Simulation summary

Fe2O3 in Cmc21 / r2SCAN+U / calculated minimum vertical gap between the valence and conduction bands: 3.18 eV [experimental value: Fe2O3 (corundum, R-3c): smallest direct gap = 2.58 eV (photoelectrochemical spectral response)]
O5 V2 in No. 62 / r2SCAN+U+rVV10 / average volume per atom: 12 Å³ per atom [experimental value: O5 V2 (Pmmn): volume = 12.80 Å³/atom (292 K, diffraction)]
Na1 Nb1 O3 in No. 2 / r²SCAN / shear modulus of elasticity: 23 GPa / Young's modulus: 61 GPa
Mo1 O10 Ti1 V2 in No. 4 / r2SCAN+U / bulk modulus B: 39 GPa